## ZrIn (P4/mmm, No. 123)
PET-MAD scaled to r2SCAN, in a cluster expansion on structures that the potential relaxed and DFT didn't results
order–disorder transition temperature from an MLIP-based cluster expansion scaled to DFT: 3722 K
proportion of anti-site defects at 1000 K (MLIP-based CE, DFT-scaled): 0.0 %
ordering energy from an MLIP-based cluster expansion, scaled to DFT: 203 meV atom⁻¹

## rubidium tetrafluoroborate (RbBF4) (F-43m, No. 216)
r2SCAN+rVV10 results
V/N: 15.9 Å^3/atom
expt.: RbBF4 (Pnma): volume = 15.61 Å³/atom (diffraction)

## BiO(HCO2) (Cmme, No. 67)
r2SCAN results
ε_inf: 3.92
frequency of the softest optical mode at the Brillouin-zone center: -115 cm^-1
maximum zone-center phonon frequency with LO-TO splitting: 2993 cm^-1

## K4Cu3Sn20 (R3, No. 146), element: K
a learned potential, harmonic, on a structure that the potential relaxed and DFT didn't results
lowest zone-center optical phonon frequency (MLIP, imaginary shown as negative): 27 cm^-1
ω_max(Γ) (MLIP, no LO-TO splitting): 214 cm^-1
minimum phonon frequency over cell-doubling q-points with a machine-learned interatomic potential (negative values denote imaginary frequencies): 11 cm^-1
largest imaginary phonon frequency from a machine-learning potential (given as negative, 0 if none): 0 cm^-1
upper limit of the phonon spectrum predicted by an ML potential: 215 cm^-1
first moment of the normalised phonon DOS from a machine-learned potential: 105 cm^-1